First-principles data

With PBE, we obtain for diamond-cubic Ge (Fd-3m) a ν_VRH of 0.210, an empirical-model Hv of 6.411 GPa, a longitudinal wave velocity of the polycrystalline aggregate of 4.800 km/s, a v_t (polycrystal) of 2.908 km/s and a θ_D from the mean sound velocity of 331.6 K. In the lab, it shows a Poisson's ratio of 0.26 (296 K), a Knoop hardness of 7.65 GPa, a longitudinal speed of sound of 5.5 km/s (single crystal), a transverse speed of sound of 3.1 km/s (293 K) and a Debye temperature of 374 K. With PBE, we obtain for La3AlGe (Pm-3m, no. 221) a ν_VRH of 0.279, a longitudinal wave velocity of the polycrystalline aggregate of 3.777 km/s, a v_t (polycrystal) of 2.091 km/s and a θ_D from the mean sound velocity of 207.2 K.